DFT results

r²SCAN predicts that Pd₃GeSi₂ [P4/mmm] has a D_calc of 8.362 g/cm3, an average nearest-neighbor distance of 2.601 angstrom, a cell parameter a of 2.970 angstrom, a lattice constant c of 10.09 angstrom and an average distance from the Pd site to the atoms in its nearest-neighbour shell of 2.856 angstrom.
HSE06 gives Zn₃CdTeSe₃ [Pm] a D_calc of 5.388 g/cm3, an average nearest-neighbor distance of 2.522 angstrom, a cell parameter a of 5.915 angstrom, a lattice parameter b of 4.186 angstrom, a lattice constant c of 8.379 angstrom and a conventional-cell β of 90.19 deg.
PBEsol predicts that Ga₂AgSi₅ [C2/m] has a D_calc of 5.048 g/cm3, an average nearest-neighbor distance of 2.606 angstrom, a cell parameter a of 7.374 angstrom, a lattice parameter b of 7.370 angstrom, a lattice constant c of 5.778 angstrom and a conventional-cell β of 125.7 deg.
r²SCAN predicts that Hg2SnGeSb4 [I-4] has a D_calc of 6.746 g/cm3, an average nearest-neighbor distance of 2.731 angstrom, a cell parameter a of 6.468 angstrom, a lattice constant c of 12.70 angstrom and a ⟨dNN⟩ (Sb site, 4-fold coordination) of 2.786 angstrom.
In experiments on PdCeAs (P63/mmc), a = 4.376, c = 7.812 Å. PBEsol predicts that PdCeAs [P6₃/mmc] has a D_calc of 8.662 g/cm3, an average nearest-neighbor distance of 2.702 angstrom, a cell parameter a of 4.300 angstrom, a lattice constant c of 7.698 angstrom and a ⟨dNN⟩ (As site, 3-fold coordination) of 2.482 angstrom.
HSE06 predicts that BaLi₄Sb₂ [R3̄m] has a D_calc of 3.949 g/cm3, an average nearest-neighbor distance of 2.899 angstrom, a cell parameter a of 4.755 angstrom, a lattice constant c of 26.32 angstrom and a ⟨dNN⟩ (Ba site, 14-fold coordination) of 3.703 angstrom.
r²SCAN+rVV10 gives WAg₂S₄ [I4̄2m] a D_calc of 5.226 g/cm3, an average nearest-neighbor distance of 2.318 angstrom, a cell parameter a of 5.911 angstrom, a lattice constant c of 9.601 angstrom and an average bond length from Ag to its 4 closest atoms of 2.520 angstrom.
In the lab, unstrained SnSe (Pnma) shows a density of 6.179 g/cm³. PBEsol predicts that NaCl-type SnSe (-1.2% uniaxial strain parallel to [110]) has a D_calc of 6.275 g/cm3, an average nearest-neighbor distance of 2.966 angstrom, a d_min(Se–first shell) of 2.966 angstrom, a distance from Se to its farthest first-shell neighbor of 2.974 angstrom and a mean lateral strain ε_lat of 0.388 %.
HSE06+D3 gives H₆S₂IBr [R3m] a D_calc of 2.629 g/cm3, an average nearest-neighbor distance of 1.578 angstrom, a cell parameter a of 5.595 angstrom, an average bond length from Br to its 3 closest atoms of 2.278 angstrom and an average bond length from I to its 3 closest atoms of 2.433 angstrom.
r²SCAN gives SrMgOTe [P63mc] a D_calc of 4.283 g/cm3, an average nearest-neighbor distance of 2.270 angstrom, a cell parameter a of 4.251 angstrom, a lattice constant c of 12.66 angstrom and an average distance from the Mg site to the atoms in its nearest-neighbour shell of 1.891 angstrom.
Experiment gives GaKO2 (Pbca) a density of 3.78 g/cm³. HSE06 gives GaKO₂ [I4̄2d] a D_calc of 3.815 g/cm3, an average nearest-neighbor distance of 2.065 angstrom, a cell parameter a of 5.632 angstrom, a lattice constant c of 7.731 angstrom and a ⟨dNN⟩ (K site, 4-fold coordination) of 2.713 angstrom.
Experimentally, SiI4 (cubic, Pa-3) has a density of 4.198 g/cm³. HSE06+D3 predicts that SiI₄ [I4̄2m] has a D_calc of 3.713 g/cm3, an average nearest-neighbor distance of 2.432 angstrom, a cell parameter a of 6.496 angstrom, a lattice constant c of 11.36 angstrom and an average distance from the I site to the atoms in its nearest-neighbour shell of 2.432 angstrom.
r²SCAN gives Ta3Mo2Co [P4/mmm] a D_calc of 13.88 g/cm3, an average nearest-neighbor distance of 2.727 angstrom, a cell parameter a of 3.185 angstrom, a lattice constant c of 9.364 angstrom and an average distance from the Ta site to the atoms in its nearest-neighbour shell of 2.878 angstrom.
r²SCAN predicts that TaNb5Cd3Ag [Amm2] has a D_calc of 9.646 g/cm3, an average nearest-neighbor distance of 2.836 angstrom, a cell parameter a of 4.785 angstrom, a lattice parameter b of 4.785 angstrom, a lattice constant c of 16.40 angstrom and an average bond length from Ta to its 8 closest atoms of 2.795 angstrom.
Experiment gives unstrained GaN (wurtzite, P63mc) a density of 6.15 g/cm³. r²SCAN predicts that B1 GaN (+1% uniaxial strain parallel to [001]) has a D_calc of 7.349 g/cm3, an average nearest-neighbor distance of 2.106 angstrom, a d_min(N–first shell) of 2.106 angstrom, a distance from N to its farthest first-shell neighbor of 2.133 angstrom and a mean lateral strain ε_lat of -0.314 %.
r²SCAN gives Zn₂Ba₂PSbF₂ [P4mm] a D_calc of 5.553 g/cm3, an average nearest-neighbor distance of 2.610 angstrom, a cell parameter a of 4.284 angstrom, a lattice constant c of 9.712 angstrom and a ⟨dNN⟩ (P site, 4-fold coordination) of 2.547 angstrom.
r²SCAN predicts that BeSiB [F4̄3m] has a D_calc of 2.712 g/cm3, an average nearest-neighbor distance of 2.120 angstrom, a cell parameter a of 4.896 angstrom and a ⟨dNN⟩ (Si site, 4-fold coordination) of 2.120 angstrom.
r²SCAN gives HgRa₂SeO₆ [Fm3̄m] a D_calc of 9.310 g/cm3, an average nearest-neighbor distance of 2.118 angstrom, a cell parameter a of 8.389 angstrom and a ⟨dNN⟩ (Hg site, 6-fold coordination) of 2.356 angstrom.
r²SCAN gives BaCa3Pb8 [R32] a D_calc of 7.149 g/cm3, an average nearest-neighbor distance of 3.153 angstrom, a cell parameter a of 11.20 angstrom, a lattice constant c of 12.28 angstrom and a ⟨dNN⟩ (Pb site, 3-fold coordination) of 3.034 angstrom.
r²SCAN gives Cu₂AlNi [I4̄m2] a D_calc of 7.588 g/cm3, an average nearest-neighbor distance of 2.526 angstrom, a cell parameter a of 3.651 angstrom, a lattice constant c of 6.985 angstrom and a ⟨dNN⟩ (Al site, 12-fold coordination) of 2.545 angstrom.
r²SCAN predicts that VNb₂C₃ [P3̄m1] has a D_calc of 7.191 g/cm3, an average nearest-neighbor distance of 2.174 angstrom, a cell parameter a of 3.107 angstrom, a lattice constant c of 7.535 angstrom and a ⟨dNN⟩ (Nb site, 6-fold coordination) of 2.220 angstrom.
Experimentally, HfSe2 (P-3m1) has a density of 7.46 g/cm³ and a = 3.745, c = 6.16 Å (hexagonal). r²SCAN+rVV10 gives 1T-HfSe₂ [P3̄m1] a D_calc of 7.384 g/cm3, an average nearest-neighbor distance of 2.669 angstrom, a cell parameter a of 3.751 angstrom, a lattice constant c of 6.207 angstrom and a ⟨dNN⟩ (Hf site, 6-fold coordination) of 2.669 angstrom.
r²SCAN gives Ga₂InN₂Sb [Imm2] a D_calc of 5.818 g/cm3, an average nearest-neighbor distance of 2.096 angstrom and an average bond length from Sb to its 4 closest atoms of 2.955 angstrom.
r²SCAN predicts that PdTa₃ [Cmmm] has a D_calc of 15.72 g/cm3, an average nearest-neighbor distance of 2.769 angstrom, a cell parameter a of 3.478 angstrom, a lattice parameter b of 4.451 angstrom, a lattice constant c of 8.862 angstrom and a ⟨dNN⟩ (Pd site, 14-fold coordination) of 2.970 angstrom.
r²SCAN gives FeW₃ [Cmmm] a D_calc of 16.85 g/cm3, an average nearest-neighbor distance of 2.628 angstrom, a cell parameter a of 3.155 angstrom, a lattice parameter b of 4.381 angstrom, a lattice constant c of 8.659 angstrom and a ⟨dNN⟩ (Fe site, 14-fold coordination) of 2.828 angstrom.
PBEsol gives YGaTe2 [Amm2] a D_calc of 6.730 g/cm3, an average nearest-neighbor distance of 2.845 angstrom, a cell parameter a of 4.300 angstrom, a lattice parameter b of 4.187 angstrom, a lattice constant c of 11.34 angstrom and a ⟨dNN⟩ (Ga site, 7-fold coordination) of 2.964 angstrom.
r²SCAN gives Al₅Cu₃ [P6̄m2] a D_calc of 4.837 g/cm3, an average nearest-neighbor distance of 2.600 angstrom, a cell parameter a of 2.759 angstrom, a lattice constant c of 16.95 angstrom and a ⟨dNN⟩ (Cu site, 12-fold coordination) of 2.670 angstrom.
r²SCAN predicts that MoAl [Cm] has a D_calc of 6.711 g/cm3, an average nearest-neighbor distance of 2.675 angstrom, a cell parameter a of 9.321 angstrom, a lattice parameter b of 3.347 angstrom, a lattice constant c of 6.198 angstrom and a conventional-cell β of 109.3 deg.
r²SCAN predicts that Al₂ZnCdLa [I4̄m2] has a D_calc of 5.694 g/cm3, an average nearest-neighbor distance of 2.764 angstrom, a cell parameter a of 4.403 angstrom, a lattice constant c of 11.15 angstrom and a ⟨dNN⟩ (Cd site, 4-fold coordination) of 2.669 angstrom.
r²SCAN predicts that Ga₅InN₅Sb [P3m1] has a D_calc of 6.065 g/cm3, an average nearest-neighbor distance of 2.024 angstrom, a cell parameter a of 3.235 angstrom, a lattice constant c of 19.80 angstrom and a ⟨dNN⟩ (N site, 4-fold coordination) of 1.993 angstrom.
r²SCAN gives Ir₂CoV₃ [C2/m] a D_calc of 12.73 g/cm3, an average nearest-neighbor distance of 2.559 angstrom, a cell parameter a of 8.127 angstrom, a lattice parameter b of 3.794 angstrom, a lattice constant c of 5.235 angstrom and a conventional-cell β of 105.5 deg.
r²SCAN predicts that Al₂RuHf [F4̄3m] has a D_calc of 8.885 g/cm3, an average nearest-neighbor distance of 2.725 angstrom, a cell parameter a of 6.294 angstrom and a ⟨dNN⟩ (Hf site, 8-fold coordination) of 2.725 angstrom.